Computed values

Compound; Space group; System; Theory; Remark; Result; expt.
WPSb; Cmc21; (010) surface, 18.1 Å film; DFT-PBEsol; doubtful; density of electronic states g(E) within roughly 0.2 eV on either side of the Fermi level 0.345 states/eV per atom; -
B1 YN(110) slab; -; 5.1 Å thick layer; DFT-PBE; -; work function Φ 2.82 eV; -
MoSeTe; Pnma, no. 62; atomically thin sheet, N = 3 layers; PBE+D3(BJ); -; work function Φ 4.56 eV; -
YPb3; Pm-3m, no. 221; -; LDA (VWN); doubtful; density of electronic states g(E) within roughly 0.2 eV on either side of the Fermi level 0.581 states/eV per atom; -
ScPb2NbO6; Amm2, no. 38; neutral interstitial Nb, 30-atom supercell, referenced to the pure elements; DFT-r2SCAN; doubtful: it includes the strain energy of another functional's geometry; formation enthalpy 4.28 eV; -
Si4C; R3m, no. 160; -; DFT-r2SCAN; -; "a 3.529 angstrom; unit-cell parameter c 44.28 angstrom; density 2.595 g cm⁻³; mean nearest-neighbour distance 2.093 angstrom; minimum interatomic distance 1.884 angstrom"; -
bcc Na; -; -; DFT-r2SCAN; -; mean atomic volume 37.3 Å^3/atom; volume = 37.71 Å³/atom (5 K, diffraction)
α-LiAlO2(11-20) slab; -; 7.1 Å thick layer; DFT-r2SCAN; doubtful: it includes the strain energy of another functional's geometry; specific surface energy 2.33 J/m2; -
LaAlO3; Cmcm, no. 63; -; HSE06@PBE; -; "computed max. energy gap near EF 6.192 eV; computed occupied-unoccupied gap 6.192 eV"; LaAlO3 (amorphous): band gap = 5.6 eV
TaNbO5; P21/m, no. 11; -; DFT (LDA); -; computed bandgap 2.01 eV; -
Pt2GeSi(100) slab; Pmn21, no. 31; 3.7 Å thick layer; DFT-PBEsol; -; density of electronic states g(E) within roughly 0.2 eV on either side of the Fermi level 0.523 states/eV per atom; -
ZrSnS4; P2/m, no. 10; atomically thin sheet, N = 2 layers; DFT (LDA); doubtful: the gap is so narrow that the bands may be crossed or inverted; computed Eg^dir 0.747 eV; -
Nb2CSn MAX phase; P63/mmc; -; DFT-PBEsol; -; "a 3.227 angstrom; unit-cell parameter c 13.73 angstrom"; a = 3.247, c = 13.771 Å (293 K, powder X-ray diffraction)
MoSSe; Cm, no. 8; neutral Mo vacancy defect (site 2 of 3), 27-atom host supercell; DFT (LDA); doubtful: the moment doesn't fit the electron count, so bands are partly filled on this k-mesh; "total spin moment ms of the cell 0.929 μ_B; highest spin moment of any atom 0.083 μ_B"; -
Zn2SSe; Cm, no. 8; neutral Zn vacancy defect (site 1 of 6), 36-atom supercell, referenced to the pure elements; DFT-PBEsol; -; formation enthalpy 3.22 eV; -
MoHf2C3; P63mc; N substituting for C (next to 1 Hf and 3 Mo), 16.7% N; DFT (LDA); doubtful: the average over energy may be far from the value at the Fermi level itself, and can even change the other way; density of electronic states g(E) within roughly 0.4 eV on either side of the Fermi level 0.641 states/eV per atom; -